DFT results

Formula & Space group & Case & Theory & Result & experimental value \\
\hline
monoclinic TaSnSe₄ & P2/m & on the lattice of TaSnS4 & r²SCAN+rVV10 & calculated bandgap energy 0.0 eV & - \\
fcc Hf & - & - & GGA-PBEsol & cell volume per atom 22 A^3/atom & Hf (P63/mmc): volume 22.35 Å³/atom (diffraction) \\
tetragonal B₄AsSb₃ & P4̄m2 & - & GGA-PBE & cell volume per atom 17 A^3/atom & - \\
orthorhombic CaSrHfSnO₆ & Pmmm & - & r2SCAN meta-GGA & calculated bandgap energy 4.4 eV & - \\